First-principles data

When MgY3O [Pm-3m] is calculated with r2SCAN (remark: without LO-TO splitting), the highest zone-center phonon frequency is 355 cm⁻¹. When orthorhombic Ca2CdCuGa6 [C222] is calculated with PBEsol, the formation energy is -0.38 eV per atom. When tetragonal PdRh2 [I4/mmm] is calculated with HSE06, the volume is 14.0 Å³ per atom. We ran PBEsol on orthorhombic Al5P3Se3 [Pmm2] and found that its hole mass (harmonic mean over directions) is 0.717 m_e, its shear modulus (Hill average) is 30.37 GPa, its Young's modulus (Hill average) is 77.34 GPa, its highest zone-centre vibration of the computed cell is 452.0 cm⁻¹, its Poisson's ratio (Hill average) is 0.273 and its longitudinal speed of sound in a polycrystal is 5.554 km/s. When rhombohedral CdTiBr6 [R-3] is calculated with PBEsol, the mean electron effective mass is 1.22 electron masses. When monoclinic ordered In0.25Ga0.75P0.5Sb0.5 [Pm] (-4.5% [100] uniaxial strain) is calculated with r2SCAN, the volume is 24.9 Å³ per atom. When MnPt [Pmma] is calculated with HSE06, the density of states within about 0.4 eV of the Fermi level is 0.271 states/eV per atom, the highest zone-centre vibration of the computed cell is 243.2 cm⁻¹ and the largest spin moment on one atom is 4.410 μB. In experiments on MnPt (ordered), the ordered moment is 4.3 μB (for Mn, neutron diffraction). When orthorhombic ordered ScP0.25Sb0.75 [Cmmm] is calculated with PET-OMat-S (machine-learned potential), the formation energy is -1.03 eV per atom. We ran BEEF-vdW on monoclinic Ba2Nb2O7 [C2/m] and found that its elastic Debye temperature is 242.6 K. We ran GW (G₀W₀@PBEsol) on monoclinic SnGe2Te3 [Cm] and found that its calculated band gap is 0.35 eV. When NaAlSe2 [I-42d] is calculated with PET-OMAD-S (machine-learned potential), the shear modulus (Hill average) is 11.09 GPa, the Young's modulus (Hill average) is 29.50 GPa, the elastic constant C11 is 65.19 GPa, the elastic constant C12 is 25.27 GPa, the elastic constant C13 is 25.47 GPa and the elastic constant C33 is 24.09 GPa. When trigonal RaPbTeO6 [P312] is calculated with r2SCAN+rVV10, the formation energy is -1.67 eV per atom. We ran AM05 on tetragonal CaRhNiSi2 [I-4m2] (+2.4% [110] uniaxial strain) and found that its volume is 15.7 Å³ per atom. We ran PET-MAD-S 1.6+D3(BJ) (machine-learned potential) on orthorhombic LiCd2InTe2Se2 [Fmm2] and found that its formation energy is -0.77 eV per atom. When orthorhombic TiVC [Cmmm] is calculated with r2SCAN, the density of states within about 0.2 eV of the Fermi level is 0.533 states/eV per atom, the Drude plasma energy (mean over directions) is 3.747 eV and the resistivity times mean free path, ρλ (mean over directions) is 12.76 10⁻¹⁶ Ω m². When orthorhombic ordered TiP0.25Sb0.75 [Cmmm] is calculated with r2SCAN, the formation energy is -0.65 eV per atom. We ran PBEsol on triclinic Cs3La3Te2S4 [P1] and found that its highest zone-centre vibration of the computed cell is 225.8 cm⁻¹ and its energy of mixing from CsLaTe2 and CsLaS2 in the R3m structure is 28.01 meV/atom. When tetragonal Ni4NbV3 [I4/mmm] is calculated with r2SCAN+rVV10, the volume is 12.1 Å³ per atom. When orthorhombic PtAu2Cu [Cmmm] is calculated with PBEsol (remark: without LO-TO splitting), the highest zone-center phonon frequency is 203 cm⁻¹. We ran LDA on cubic RbLi2Bi [Fm-3m] and found that its mean electron effective mass is 0.07 electron masses. We ran PBEsol on rhombohedral ordered Rb0.5K0.5Se3At [R3] and found that its lowest optical phonon at the zone centre (negative if imaginary) is 12.90 cm⁻¹. We ran HSE06 on monoclinic ordered In0.75Ga0.25As0.75Sb0.25 [Cm] (remark: doubtful: it includes the strain energy of another functional's geometry) and found that its formation energy is -0.31 eV per atom. When monoclinic HgCN2 [P2_1/c] (biaxially strained by -3% in the (010) plane) is calculated with rVV10, the volume is 15.2 Å³ per atom. Experimentally, unstrained HgCN2 (P21/c) has a volume of 15.25 Å³/atom (diffraction). We ran r2SCAN on Ca3AlN [Pm-3m] (on the lattice of Ca3GaN) and found that its density of states within about 0.2 eV of the Fermi level is 0.636 states/eV per atom, its Drude plasma energy (mean over directions) is 3.778 eV and its resistivity times mean free path, ρλ (mean over directions) is 16.06 10⁻¹⁶ Ω m².